Simulation summary

| Compound | Symmetry | System | lab value | Functional | Remark | Result |
|---|---|---|---|---|---|---|
| InAl4PSb4 | I-4 | (100) surface, 14.4 Å film | - | PBEsol | - | γ_surf 0.90 J m-2 |
| ordered Mg0.8Zn0.2Se | I-4m2 | (100) face, t_film = 6.2 Å | - | HSE06 | - | calculated direct gap E_g,dir 3.340 eV |
| NaSr2O6At | Fm-3m | - | - | PBEsol | - | double refraction (n_e − n_o) 0.000 |
| RhPt3In | Cmcm | - | - | HSE12 | - | calculated E_g 0.00 eV |
| VW3B8 | P6/mmm | - | - | MACE-MPA-0 (machine-learned potential) | - | θ_D from the mean sound velocity 647.6 K |
| Li2PtAl | F-43m | - | - | HSE06 | - | density of electronic states g(E) within roughly 0.2 eV on either side of the Fermi level 0.297 states/eV per atom; average Fermi velocity 10.01 10⁵ m/s |
| InCoF6 | R-3 | Zn_In, 1 of 4 replaced | - | r2SCAN | doubtful: the run may have ended in a false, metastable or unconverged electronic or spin state | substitutional energy 2.11 eV |
| LaLuO3 | R-3 | - | LaLuO3 (Pnma): optical gap = 5.6 eV (at an unstated temperature, on a single crystal) | HSE12s | - | calculated direct gap E_g,dir 6.171 eV |
| Zn2CdHg2Se2Te3 | P1 | - | - | r2SCAN | - | formation enthalpy -0.45 eV atom⁻¹ |
| Zr2TaFe | - | (110)-oriented film, around 9 angstroms thick, outermost iron swapped out for manganese | - | HSEsol | - | density of electronic states g(E) within roughly 0.2 eV on either side of the Fermi level 0.742 states/eV per atom |
| RuIr8 | I4/mmm | (110) face, t_film = 5.7 Å | - | HSE06 | doubtful: it includes the strain energy of another functional's geometry | γ_surf 3.36 J m-2 |
| half-Heusler ScNiSb | - | - | - | r2SCAN | - | formation enthalpy -0.99 eV atom⁻¹ |
| HfTiSi | Pnma | (010) face, t_film = 5.5 Å | - | optB88-vdW | doubtful: it includes the strain energy of another functional's geometry | γ_surf 2.29 J m-2 |
| HfZrTi2S4Se4 | C2/m | - | - | vdW-DF2 | - | polycrystalline shear modulus in the Voigt-Reuss-Hill approximation 18.52 GPa; E_VRH 46.34 GPa; highest zone-center phonon frequency of the computed cell 300.1 cm^-1; isotropic Poisson ratio (VRH) 0.251 |
| Cu2TlInS4 | I-4 | Si_Tl, 1 of 4 replaced | - | LDA | doubtful: it includes the strain energy of another functional's geometry | substitutional energy -0.16 eV |
| ZrAuGa | P63mc | (11-20) face, t_film = 4.4 Å | - | r2SCAN | - | E_vac − E_F 4.50 eV |
| Cu2ZnI4 | P-42m | Ga_Zn, 1 of 4 replaced | - | LDA | - | total magnetic moment per cell 0.924 μB; maximum local spin moment 0.158 μB |
| TiMo7 | P4/mmm | Va_Mo^{×} (site 3 of 4), supercell size: 32 atoms | - | HSE06 | - | density of electronic states g(E) within roughly 0.4 eV on either side of the Fermi level 0.558 states/eV per atom |
| MnS2O6F2 | P-3 | nanosheet, 3-layer slab | - | HSE06+D3(BJ) | - | calculated E_g 6.21 eV |
| Cd4MnSe4Te | I-4 | Te_Se^{×}, supercell size: 30 atoms | - | r2SCAN | - | total magnetic moment per cell 15 μB; maximum local spin moment 4.441 μB |
| ε-FeSi | - | - | - | r2SCAN | - | volume per atom 10.7 Å^3/atom |
| MgLa2Y | C2/m | - | - | r²SCAN+SOC | - | density of electronic states g(E) within roughly 0.4 eV on either side of the Fermi level 1.182 states/eV per atom |
| HfGeTe | P4/nmm | (100) face, t_film = 5.8 Å | - | HSE06 | doubtful: it includes the strain energy of another functional's geometry | γ_surf 1.38 J m-2 |
| ZnInGa | - | (001)-oriented film, slab thickness of about 12 Å, surface indexed in the ordered cell | - | HSE06 | - | E_vac − E_F 4.05 eV |